compound, symmetry, system, method, remark, result, lab value
Ru2Pt, I4/mmm, -, SOGGA, -, in-plane ρλ product 4.344 10⁻¹⁶ Ω m²; out-of-plane (c-axis) ρλ product 9.837 10⁻¹⁶ Ω m², -
Ti2Nb2Ru, I4/mmm, -, DFT-PBEsol, -, bulk elastic modulus 179 GPa, -
VW, "Pm-3m, No. 221", "SL with (m, n) = (1, 1)", DFT-HSE06, -, electronic density of states near the Fermi level (within about 0.4 eV) 0.739 states/eV per atom, -
Au3InSc4, "R-3m, No. 166", -, DFT-PBEsol, -, bulk elastic modulus 105 GPa, -
Cu3Ta, "P63/mmc, No. 194", -, PET-OMat-S (machine-learned potential), -, bulk elastic modulus 160 GPa, -
Ni2P2Zr, "P-3m1, No. 164", -, DFT-HSE06, -, electronic density of states near the Fermi level (within about 0.2 eV) 0.607 states/eV per atom, -
CaLa3Pd2Zn4, "C2, No. 5", -, DFT-r2SCAN, -, electronic density of states near the Fermi level (within about 0.4 eV) 0.608 states/eV per atom; shear modulus (VRH average) 24.44 GPa; Young's modulus (Voigt–Reuss–Hill average) 64.83 GPa; maximum zone-centre vibrational frequency of the computational cell 236.4 1/cm; ΔH_mix relative to Ca2PdZn2 (Immm) and La2PdZn2 (Immm) 6.934 meV atom⁻¹; VRH Poisson's ratio 0.326, -
AuCuMg4, "I422, No. 97", -, PET-MAD-S 1.6 (machine-learned potential), -, elastic stiffness coefficient c44 28.05 GPa; VRH Poisson's ratio 0.335, -
S2Sc2Te, "Immm, No. 71", +1.5% equibiaxial strain in (100), DFT (LDA), -, ΔE vs. the undeformed cell 4.096 meV atom⁻¹; ⟨σ∥⟩ (tension positive) 1.953 GPa, -
BiNa3Se4, "I-42m, No. 121", -, DFT-r2SCAN, -, electron effective mass 0.52 m_0, -
CF2Sc2, "R-3m, No. 166", -, rVV10, -, atomic volume 13.3 Å3/atom, -
In2Se4Sr, "I422, No. 97", -, HSE12s, -, calculated electronic band gap 2.66 eV, -
ordered Ba0.5Ca0.5S, "R-3m, No. 166", -, DFT-PBEsol, -, bulk elastic modulus 53 GPa, -
AsScY, "P4/nmm, No. 129", -, DFT-PBEsol, without LO-TO splitting, top zone-centre optical mode 282 1/cm, -
AuLa4Ru, "Cmmm, No. 65", -, PET-OMat-S (machine-learned potential), -, atomic volume 35.7 Å3/atom, -
As2BaSb, "C2/m, No. 12", -, DFT-PBEsol, -, min. optical phonon freq. at Γ (imag. as negative) 28.81 1/cm, -
PNO, I212121, -, DFT-r2SCAN, -, cell parameter a 4.441 angstrom; lattice parameter b 4.770 angstrom; unit-cell parameter c 7.015 angstrom; density 2.726 g/cm^3; mean NN distance 1.569 angstrom, -
Be4O3S, "P-43m, No. 215", -, SevenNet-l3i5+D3(BJ) (machine-learned potential), -, atomic volume 8.0 Å3/atom, -
F6MnV, "R-3, No. 148", -, r²SCAN+rVV10, not the ground state, highest spin moment of any atom 4.328 Bohr magnetons, -
3C-CSi, "F-43m, No. 216", applied [110]–[001] shear of +1.5%, DFT-PBEsol, -, ΔE vs. the undeformed cell 1.770 meV atom⁻¹; τ 3.656 GPa, -
AgHS, "Aem2, No. 39", -0.75% equibiaxial strain in (100), DFT (LDA), doubtful: it relaxed to a cell whose proportions differ from the given one's by over 8%, atomic volume 16.7 Å3/atom, -
CaCu2In, P4/mmm, -, PET-OMAD-S (machine-learned potential), -, atomic volume 18.5 Å3/atom, -
ordered Ga0.6Al0.4N, "I-4m2, No. 119", under 2 GPa pressure, PET-OMAD-S (machine-learned potential), -, directionally averaged lattice thermal conductivity κL at 300 K 94.17 W m-1 K-1; phonon thermal conductivity perpendicular to the c-axis at 300 K 112.9 W m-1 K-1; orientation-averaged phonon thermal conductivity at 300 K for isotopically pure material 101.8 W m-1 K-1, "Ga0.6Al0.4N (alloy, P63mc): thermal conductivity = 25 W/(m K) (300 K, 0.7 um thick HVPE film on sapphire, 3-omega)"
H6MnNa3, "R-3, No. 148", -, DFT-PBEsol, without LO-TO splitting, top zone-centre optical mode 1806 1/cm, -
hexagonal LiO, -, +1.6% equibiaxial strain in (0001), DFT-PBEsol, -, atomic volume 8.2 Å3/atom, unstrained LiO (P63/mmc): volume = 8.47 Å³/atom (diffraction)
As2B3Sb, "I-4m2, No. 119", under 5 GPa pressure, PBE0, -, calculated electronic band gap 2.18 eV, -
Ti4AlGe, I422, -, DFT-r2SCAN, without LO-TO splitting, top zone-centre optical mode 423 1/cm, -
CdAl2SeTe3, P1, -, DFT-PBEsol, -, density 4.949 g/cm^3; mean NN distance 2.545 angstrom; cell parameter a 6.035 angstrom; lattice parameter b 6.076 angstrom; unit-cell parameter c 7.112 angstrom; average distance from the Cd site to its 4 nearest neighbors 2.772 angstrom, -
CuTa, "P-6m2, No. 187", -, DFT-HSE06, -, atomic volume 15.5 Å3/atom, -
AsGe4Sb3Sr2, "Cm, No. 8", -, DFT-r2SCAN, -, ΔEf -0.35 eV/atom, -
AlGaHf, "P4/nmm, No. 129", -, MACE-MPA-0 (machine-learned potential), -, bulk elastic modulus 110 GPa, -
TiNbMoCo, F-43m, -, SevenNet-l3i5 (machine-learned potential), -, bulk elastic modulus 162 GPa, -